Relaxed structures from a DFT study of Mo on Li's site in LiTaO3 (R3c)

They can include metastable forms and reference structures, such as a clean host or a free molecule. Learned potentials proposed many of the starting structures, and made any amorphous part.

A periodic cell (Li15MoO48Ta16, charge +4, atomic moments summing to 0.9 μB), relaxed in r2SCAN with forces of up to 0.17 eV/Å left:
80
Lattice="5.1374 -8.8982 0 -5.1374 -8.8982 0 -5.1374 -2.9661 -9.201" pbc="T T T"
Li -2.621 -7.451 -9.153
Li -7.663 -7.419 -9.176
Ta -5.138 -14.834 -8.456
Ta -2.608 -10.418 -8.435
Ta -7.711 -10.303 -8.408
Ta -5.106 -5.915 -8.444
O -4.128 -16.152 -7.453
O -1.606 -15.032 -7.459
O -6.732 -11.682 -7.49
O -4.244 -10.594 -7.467
Li -5.105 -8.869 -7.529
O -1.94 -8.885 -7.477
O -7.031 -8.83 -7.465
O -4.112 -7.237 -7.486
O -4.186 -19.436 -7.405
O -6.766 -15.03 -7.433
O -4.491 -13.316 -7.445
O -1.631 -11.698 -7.39
O -4.446 -4.433 -7.417
Li -2.561 -13.366 -6.902
Li -7.686 -13.327 -6.898
Li -0.026 -8.887 -6.882
Ta -0.008 -11.874 -6.264
Ta -2.612 -16.294 -6.18
Ta -5.129 -11.92 -6.208
Ta -2.533 -7.376 -6.195
O -3.237 -14.769 -5.194
O -6.163 -13.206 -5.204
O -3.506 -8.793 -5.159
O -0.911 -7.637 -5.183
O -3.531 -17.597 -5.14
O -1.013 -13.137 -5.134
O -3.554 -12.057 -5.134
O -5.873 -10.382 -5.143
O -0.567 -10.374 -5.102
O -6.057 -7.559 -5.128
O -3.206 -5.945 -5.128
O -3.562 -3.21 -5.095
Li -2.481 -10.45 -4.87
Li -2.681 -19.315 -4.791
Li -5.121 -5.847 -4.8
Li -0.021 -5.939 -4.545
Ta -5.127 -8.935 -4.191
Ta -2.609 -13.429 -3.9
Ta -0.033 -8.843 -3.874
Ta -2.497 -4.433 -3.891
Li 0.041 -11.846 -3.421
O -4.211 -13.55 -2.86
O 0.925 -13.545 -2.887
O -1.877 -11.846 -2.924
O 1.038 -10.198 -2.897
O 0.648 -7.352 -2.871
O -1.557 -5.767 -2.873
O -1.586 -14.669 -2.832
O -1.624 -9.095 -2.807
O -1.916 -2.937 -2.827
O -1.43 -17.987 -2.67
O -4.21 -10.128 -2.726
O -4.552 -7.5 -2.694
Li -2.52 -7.367 -2.323
Li 2.528 -7.408 -2.285
Li 0.005 -3 -2.293
Ta -2.407 -10.561 -1.656
Ta 0.022 -14.626 -1.613
Ta 2.416 -10.452 -1.581
Ta -0.009 -5.928 -1.56
Mo -5.08 -8.852 -1.289
O -0.949 -16.257 -0.584
O -3.548 -11.675 -0.583
O -3.391 -8.914 -0.59
O 1.926 -8.876 -0.576
O -1.063 -7.229 -0.57
O -3.548 -6.147 -0.555
O -0.611 -4.378 -0.557
O -0.714 -13.323 -0.485
O 1.601 -11.746 -0.499
O -0.918 -10.556 -0.504
O 1.614 -6.173 -0.532
O -0.909 -1.539 -0.541
Li -0.037 -8.853 -0.007

A periodic cell (Li15MoO48Ta16, charge +4, net moment 1 μB), relaxed in HSE06 with forces of up to 0.24 eV/Å left:
80
Lattice="5.1374 -8.8982 0 -5.1374 -8.8982 0 -5.1374 -2.9661 -9.201" pbc="T T T"
Li -7.648 -16.269 -9.181
Li -5.148 -11.928 -9.174
Mo -5.082 -3.015 -9.018
Ta -5.136 -14.834 -8.454
Ta -7.562 -10.287 -8.46
Ta -2.676 -10.283 -8.509
Ta -5.17 -6.104 -8.496
O -4.222 -19.545 -7.594
O -1.421 -11.67 -7.638
O -4.564 -4.351 -7.62
O -4.107 -16.143 -7.516
O -6.783 -15.068 -7.517
O -1.639 -15.039 -7.506
O -4.517 -13.299 -7.511
O -6.7 -11.682 -7.518
O -4.186 -10.599 -7.486
O -1.936 -8.855 -7.514
O -7.023 -8.842 -7.471
O -4.143 -7.262 -7.492
Li -5.142 -17.777 -6.952
Li -7.674 -13.365 -6.925
Li -2.58 -13.353 -6.947
Li -5.11 -8.909 -6.733
Ta -5.123 -11.884 -6.155
Ta -2.564 -7.399 -6.154
Ta -2.584 -16.317 -6.147
Ta 0.005 -11.852 -6.026
O -3.606 -17.626 -5.212
O -3.226 -14.789 -5.193
O -6.142 -13.172 -5.186
O -0.985 -13.2 -5.204
O -3.477 -12.102 -5.21
O -5.741 -10.339 -5.226
O -0.682 -10.339 -5.19
O -3.586 -8.702 -5.217
O -6.09 -7.638 -5.197
O -0.936 -7.623 -5.179
O -3.188 -5.855 -5.226
O -3.483 -3.14 -5.184
Li -5.159 -14.823 -4.657
Li -2.644 -10.366 -4.677
Li -7.658 -10.325 -4.624
Li -5.105 -5.985 -4.608
Ta -2.593 -13.433 -3.903
Ta -5.141 -8.902 -3.875
Ta -0.05 -8.856 -3.88
Ta -2.525 -4.431 -3.874
O -1.65 -18.036 -2.928
O -1.567 -14.672 -2.886
O -4.204 -13.56 -2.894
O 0.95 -13.575 -2.892
O -1.894 -11.867 -2.907
O -4.108 -10.208 -2.92
O 0.968 -10.21 -2.909
O -1.646 -9.096 -2.851
O -4.51 -7.374 -2.918
O 0.636 -7.372 -2.891
O -1.547 -5.764 -2.906
O -1.932 -2.93 -2.864
Li -2.544 -16.342 -2.361
Li -5.13 -11.848 -2.381
Li -2.59 -7.39 -2.384
Li 0.032 -11.904 -2.241
Ta -2.509 -10.552 -1.7
Ta 2.434 -10.351 -1.655
Ta 0.059 -14.778 -1.631
Ta -0.002 -5.942 -1.637
O -0.917 -16.293 -0.606
O -0.611 -13.329 -0.609
O -3.614 -11.674 -0.617
O 1.55 -11.667 -0.61
O -0.973 -10.608 -0.593
O -3.436 -8.885 -0.553
O 1.939 -8.839 -0.61
O -1.011 -7.258 -0.616
O -3.492 -6.189 -0.604
O 1.657 -6.124 -0.617
O -0.667 -4.4 -0.629
O -0.909 -1.527 -0.571
Li 2.494 -13.306 -0.018
